monoclinic SnCd₂S₃ (C2/c); DFT (PBEsol); volume: 21.0 Å³ per atom
trigonal HgCd₂MgTe₄ (P3m1); r2SCAN meta-GGA; volume: 35.0 Å³ per atom
trigonal CeCs₂I₆ (P3̄m1); HSE06 hybrid DFT; volume: 49.4 Å³ per atom
Sr6AlGaO2 (P4/mmm), P4/mmm order with 67% unlike pairs; DFT (PBEsol); volume: 26.4 Å³ per atom
NbRe3Se6Te2 (P3m1); rev-vdW-DF2; volume: 21.6 Å³ per atom
orthorhombic Co₂La₂O₅ (Pbam); DFT (PBEsol) (remark: doubtful); volume: 11.5 Å³ per atom
C10H12N4O5S (P1); HSE06+D3; volume: 9.3 Å³ per atom [expt.: volume = 9.57 Å³/atom (293 K, diffraction)]
tetragonal Ag₂CaSi₂ (I4/mmm), +2.4% (100) biaxial strain; SevenNet-0 (machine-learned potential); volume: 20.0 Å³ per atom
triclinic Pb₄Sb₆S₁₃ (P1), pressure: 1.5 GPa; r2SCAN+rVV10; volume: 23.9 Å³ per atom [expt.: Pb4Sb6S13 (P1) at ambient pressure: volume = 25.01 Å³/atom (diffraction)]
orthorhombic MgPb₂Se₃ (Immm), +2% (001) biaxial strain; DFT (PBEsol); volume: 26.5 Å³ per atom
tetragonal Ag₂CsP (I4₁/amd); r2SCAN meta-GGA; volume: 36.7 Å³ per atom
orthorhombic In₄NAs₃ (Pmm2), +1.5% (001) biaxial strain; r2SCAN meta-GGA; volume: 24.9 Å³ per atom
Hf3Zr6Ti3Fe2Se4 (P31m); r2SCAN meta-GGA; volume: 18.3 Å³ per atom
orthorhombic VTiO₄ (Pmc2₁); HSE06 hybrid DFT; volume: 11.0 Å³ per atom
UCoGa5 (P4/mmm); r2SCAN meta-GGA; volume: 16.7 Å³ per atom [expt.: volume = 17.24 Å³/atom (diffraction)]
tetragonal InY₄S₃ (I4/mmm); HSEsol; volume: 22.6 Å³ per atom